First-principles data

formula	symmetry	case	measured	method	remark	result
Sc3SiC	Pm-3m	Ge substituting for Si, 1 in 8	-	r2SCAN+rVV10	-	density of states within about 0.4 eV of the Fermi level 0.419 states/eV per atom
tetragonal perovskite O$_3$PbTi	-	$\mathrm{As_{Ti}}$, 1/8 substitution	-	WC	doubtful: it includes the strain energy of another functional's geometry	substitution energy 7.65 eV
In$_4$SbTe$_3$	#139	-	-	PET-MAD-S 1.6 (machine-learned potential)	-	formation energy -0.34 eV per atom
IrPTi(10-10)	#189	5.4 Å thick film	-	HSE06	doubtful	work function 4.28 eV
Mg2CdS2Se	Cmc21	(100) surface, 12.3 Å film	-	LDA	-	electron affinity 3.91 eV
FO$_2$Ta	#74	$\mathrm{V_{Ta}}^{0}$, 32-atom host supercell	-	PBEsol	doubtful: the cell isn't fully relaxed	net spin moment of the cell 1 μB; largest spin moment on one atom 0.578 μB
Ca$_2$Pd$_6$Sb	#12	$\mathrm{Au_{Pd}}$ (10-fold site), 1/24 substitution	-	HISS	-	density of states within about 0.4 eV of the Fermi level 0.365 states/eV per atom
CdHg$_2$O$_6$Zn$_3$	#8	-	-	BEEF-vdW	-	volume 13.9 Å³ per atom
NaGeSb	P63mc	(10-10) surface, 3.5 Å film	-	HSE06	-	calculated band gap 1.00 eV
FeMo$_2$Ta$_3$	#123	-	-	r2SCAN	-	formation energy -0.13 eV per atom
AgCu$_2$GaSc$_4$(10-10)	#166	6.7 Å thick film	-	vdW-DF2	doubtful: it includes the strain energy of another functional's geometry	surface energy 1.27 J/m²
Nb$_2$Se$_9$	#15	$\mathrm{V_{Se}}^{0}$ (site 5 of 5), 44-atom host supercell	-	M08-HX	-	calculated widest gap near the Fermi level 3.769 eV; calculated gap between filled and empty levels 3.769 eV
Ag$_7$Sn	#225	$\mathrm{Pb_{Sn}}$, 1/4 substitution	-	r2SCAN	-	substitution energy 0.40 eV
MoO$_4$Sr	#14	-	MoO4Sr (I41/a): volume 14.55 Å³/atom (diffraction)	HSE06	-	volume 15.8 Å³ per atom
FePtCo2Mn8	Pm	-	-	PBEsol	doubtful	net magnetic moment 0.01 μB per atom
HfMoO4	I41/amd	-	-	HSE06	-	net magnetic moment 0.33 μB per atom
InNb$_4$Se$_4$Te$_4$	#216	-	-	r2SCAN+D3(BJ)-ATM	doubtful: it includes the strain energy of another functional's geometry	formation energy -0.75 eV per atom
AsGe$_3$La$_2$Pd$_4$	#99	$\mathrm{V_{Ge}}^{0}$ (site 3 of 3), 30-atom host supercell	-	r2SCAN	-	density of states within about 0.4 eV of the Fermi level 0.555 states/eV per atom
CsORb(11-20)	#160	10.3 Å thick film	-	r2SCAN	-	surface energy 0.29 J/m²
Hf$_2$N$_6$Sc$_3$Zr	#12	-	-	TM	doubtful: it includes the strain energy of another functional's geometry	formation energy -2.01 eV per atom
Ga2Al2AsSb3	Pm	neutral Sb-on-As antisite (next to 1 Al and 3 Ga), 32-atom cell	-	LDA	-	calculated widest gap near the Fermi level 0.514 eV; calculated gap between filled and empty levels 0.514 eV
FGaS	-	$\mathrm{V_{S}}^{0}$ in a sheet, 48-atom supercell, elemental reference states	-	MACE-MPA-0 (machine-learned potential)	-	formation energy 2.99 eV
Mn5FeCo6	Cmmm	neutral Co vacancy (next to 2 Fe and 6 Mn), 36-atom cell	-	PBEsol	-	density of states within about 0.4 eV of the Fermi level 0.912 states/eV per atom; spin polarisation near the Fermi level 61.32 %; net spin moment of the cell 71.8 μB; largest spin moment on one atom 2.878 μB
CoV$_{10}$	#12	-	-	PBEsol	-	density of states within about 0.4 eV of the Fermi level 1.255 states/eV per atom; shear modulus (Hill average) 48.44 GPa; Young's modulus (Hill average) 134.8 GPa; Poisson's ratio (Hill average) 0.391; longitudinal speed of sound in a polycrystal 6.296 km/s; transverse speed of sound in a polycrystal 2.664 km/s
Ru2Al3	I4/mmm	In substituting for Ru, 1 in 10	-	PBEsol	-	substitution energy 2.50 eV
FeO$_3$Tl	#148	-	-	MN15-L	not the ground state	net magnetic moment 0.62 μB per atom
CsNaCd2Sb2	P-3m1	(11-20) surface, 7.3 Å film	-	LDA	-	density of states within about 0.2 eV of the Fermi level 0.067 states/eV per atom
rock-salt AsIn(110)	-	12.0 Å thick film	-	WC	-	density of states within about 0.2 eV of the Fermi level 0.556 states/eV per atom
Al$_6$CoGe$_2$(10-10)	#189	17.2 Å thick film	-	SOGGA	-	work function 3.97 eV
KTeOF3	P21	Sb substituting for Te, 1 in 4	-	r2SCAN50	-	calculated gap between filled and empty levels 5.684 eV; net spin moment of the cell 1 μB; largest spin moment on one atom 0.189 μB
BC$_2$Fe$_3$Sc$_6$Zn$_3$	#12	-	-	r2SCAN	-	formation energy -0.33 eV per atom
Ti2VFe	P4/mmm	-	-	r2SCAN	-	lattice constant a 2.945 Å; lattice constant c 6.411 Å